{"formula": "alpha-Mg3Bi2", "sg": "P-3m1", "case": "(01-12) surface", "xc": "r²SCAN+rVV10", "surface energy [J/m²]": 0.5}
{"formula": "cubic ZrW2", "sg": "#227", "xc": "r2SCAN", "energy of formation [eV per atom]": -0.1}
{"formula": "NaLiGa2Si4O12", "sg": "C2", "xc": "HSE06", "lattice thermal conductivity in its best direction at 300 K by the Boltzmann equation in HSE06 [W/(m K)]": 4.41}
{"formula": "Ba2YAlTe5", "sg": "Cmc21", "xc": "r2SCAN", "shear modulus [GPa]": 16, "Young's modulus [GPa]": 40}
{"formula": "cerussite (PbCO3)", "sg": "Pnma", "xc": "HSE06+D3", "highest vibration at Γ, without the longitudinal shift, in HSE06 [cm⁻¹]": 1551, "share of the strongest infrared line in the strength of all, in HSE06 [%]": 38, "strength of the strongest infrared line in HSE06 [km/mol per formula unit]": 1547, "strength per volume of all the infrared lines in HSE06 [km/mol per Å³]": 61.19, "frequency of the strongest infrared line in HSE06 [cm⁻¹]": 1461, "experimental value": "highest zone-centre phonon = 1477 cm⁻¹ (298 K, Raman spectroscopy)"}
{"formula": "orthorhombic silver tetrathioarsenate (Ag3AsS4)", "sg": "#31", "xc": "BSE on r²SCAN", "linear dichroism of the S K edge [Mb]": 0.37, "depth of the S K edge's first peak under the conduction band by the Bethe-Salpeter equation [eV]": 0.6}
{"formula": "ScTi2Al5", "sg": "I4/mmm", "xc": "linear response in r²SCAN", "electron-phonon coupling λ in r2SCAN, with any correction for spin-orbit coupling": 0.29}
{"formula": "(01-11)-oriented trigonal MgCd2O3 surface", "sg": "#164", "xc": "r2SCAN", "surface energy [J/m²]": 1.0}
{"formula": "Fe4Zn5", "sg": "I4/mmm", "xc": "r²SCAN+DMFT at 600 K with a fixed double counting, paramagnetic, with an assumed rate for phonons", "resistivity at 600 K by DMFT [μΩ cm]": 157, "Seebeck coefficient at 600 K by DMFT [μV/K]": -6.6}
{"formula": "rhombohedral SbSiTe3", "sg": "#148", "xc": "r2SCAN", "bulk modulus [GPa]": 17}
{"formula": "Y2ScN3", "sg": "P-3m1", "xc": "r2SCAN", "lattice thermal conductivity along a at 300 K by the Boltzmann equation in r2SCAN [W/(m K)]": 12.13, "lattice thermal conductivity along b at 300 K by the Boltzmann equation in r2SCAN [W/(m K)]": 12.13, "lattice thermal conductivity along c at 300 K by the Boltzmann equation in r2SCAN [W/(m K)]": 11.27, "free path beyond which half of the heat is carried at 300 K by the Boltzmann equation in r2SCAN [nm]": 20.1, "mean lattice thermal conductivity with one isotope of each element at 300 K by the Boltzmann equation in r2SCAN [W/(m K)]": 11.85, "share of the heat-carrying phonons' scattering that is by four-phonon collisions at 300 K by the Boltzmann equation in r2SCAN [%]": 8.9}
{"formula": "cubic Mn3CoSi", "sg": "#198", "xc": "PBEsol", "energy of formation [eV per atom]": -0.3}
{"formula": "orthorhombic TaSn2", "sg": "#70", "xc": "the RPA on the rivals' mixture (on r²SCAN's orbitals)", "energy above the rivals' mixture by the RPA [meV per atom]": -89}
{"formula": "AgGaS2", "sg": "I-42d", "case": "temperature: 300", "xc": "Boltzmann equation in PET-MAD, on a structure that the potential relaxed and DFT didn't", "share of the lattice thermal conductivity that is tunnelling between modes at 300 K by the Boltzmann equation in a learned potential [%]": 14.23, "share of the heat-carrying phonons' scattering that is by four-phonon collisions at 300 K by the Boltzmann equation in a learned potential [%]": 31.0, "free path beyond which half of the heat is carried at 300 K by the Boltzmann equation in a learned potential [nm]": 8.2, "lattice thermal conductivity along a at 300 K by the Boltzmann equation in a learned potential [W/(m K)]": 0.88, "lattice thermal conductivity along b at 300 K by the Boltzmann equation in a learned potential [W/(m K)]": 0.88, "lattice thermal conductivity along c at 300 K by the Boltzmann equation in a learned potential [W/(m K)]": 0.86, "experimental value": "thermal conductivity = 1.5 W/(m K) (in the basal plane, 293 K), thermal conductivity = 1.4 W/(m K) (along c, 300 K)"}
{"formula": "Pd5Te6", "sg": "C2/m", "case": "(130) surface", "xc": "r2SCAN", "remark": "perhaps lowered by a distortion", "surface energy [J/m²]": 0.3}
{"formula": "triclinic MgV4O10", "sg": "#2", "xc": "r²SCAN+U with independent particles and r²SCAN+U's gap, at long wavelengths", "long-wave birefringence by independent particles": 0.319, "long-wave refractive index by independent particles": 2.39}
{"formula": "tetragonal Y5SiS4", "sg": "#87", "xc": "phonons alone in r²SCAN, at 300 K", "mean free path of electrons at 300 K in r2SCAN [nm]": 8.1}
{"formula": "trigonal Mg3SeS2", "sg": "#164", "xc": "r2SCAN", "volume [Å³ per atom]": 19}
{"formula": "tetragonal Sr3FeWO7", "sg": "#107", "xc": "r²SCAN+U", "net moment [μB per atom]": 0.0}
{"formula": "tetragonal MgCd2ZnSe4", "sg": "#82", "xc": "AMSET without the carriers' screening of phonons (r²SCAN's bands fitted to HSE06's, with spin-orbit coupling)", "mobility of electrons at 600 K by AMSET [cm²/(V s)]": 105, "peak power factor with electrons at 600 K by AMSET [μW/(cm K²)]": 3.6, "Seebeck coefficient with 10¹⁹ electrons per cm³ at 600 K by AMSET [μV/K]": -165, "peak figure of merit with electrons at 600 K for an assumed lattice": 0.18, "mobility of electrons at 600 K by AMSET along the second-best axis [cm²/(V s)]": 103, "rate at which polar phonons scatter electrons in the pure crystal at 600 K [per ps]": 97.2}
{"formula": "SrPd4Si2", "sg": "P42/mnm", "case": "(211) surface", "xc": "r2SCAN", "surface energy [J/m²]": 1.1}
{"formula": "cubic scandium(III) fluoride", "xc": "HSE06 with independent particles", "Abbe number on HSE06's bands": 77.5, "electronic permittivity by independent particles on HSE06's bands": 1.97, "absorption coefficient at 193 nm on HSE06's bands [per μm]": 0}
{"formula": "tetragonal LaY2Mg2", "sg": "#139", "xc": "r2SCAN", "remark": "the magnetic order is undecided", "net moment [μB per atom]": 0.1}
{"formula": "(110)-oriented orthorhombic Hf2TiO6 surface", "sg": "#60", "xc": "r2SCAN", "surface energy [J/m²]": 1.4}
{"formula": "Ti6C2O", "sg": "C2/m", "xc": "r2SCAN", "energy of formation [eV per atom]": -1.1}
{"formula": "YInO3", "sg": "P63cm", "xc": "a photodiode's simulation (drift-diffusion, with HSE06's gap and AMSET on r²SCAN's bands)", "photodiode bandwidth [GHz]": 6.16, "bandwidth-efficiency product [GHz]": 6.16, "saturation current density [A/cm²]": 518.8, "quantum efficiency at 193 nm [%]": 100}
{"formula": "chalcopyrite magnesium silicon arsenide", "xc": "r2SCAN", "lattice thermal conductivity in its best direction at 300 K by the Boltzmann equation in r2SCAN [W/(m K)]": 21.36}
{"formula": "Ba3Nb4O12", "sg": "Im-3m", "xc": "anisotropic Eliashberg theory in r²SCAN", "superconducting temperature by anisotropic Eliashberg theory in r2SCAN, with any correction for spin-orbit coupling [K]": 0.0}
{"formula": "monoclinic Y2RuGe2", "sg": "#12", "xc": "a sum over the Fermi surface (r²SCAN on LDA's structure, without spin-orbit coupling)", "resistivity times mean free path, along the worst axis [10⁻¹⁶ Ω m²]": 41.5, "spin polarisation of the current, negative for the minority spin [%]": 0.00}
{"formula": "β-gallium monosulfide", "case": "temperature: 300, carriers: holes, doping: 19", "xc": "r2SCAN", "ratio of the best axis's peak power factor with holes at 300 K by AMSET to the worst axis's at that doping": 5.7, "peak figure of merit with holes at 300 K for an assumed lattice": 0.24, "holes' deformation potential [eV]": 3.4, "electronic permittivity, as AMSET was given it": 5.9}
{"formula": "cubic PtSnSe", "sg": "#198", "xc": "HSE06", "computed band gap [eV]": 0.8}
{"formula": "Cu2SiS3", "sg": "Cmc21", "xc": "HSE06", "computed band gap [eV]": 2.5, "experimental value": "Cu2SiS3 (Cc): band gap = 2.56 eV (powder)"}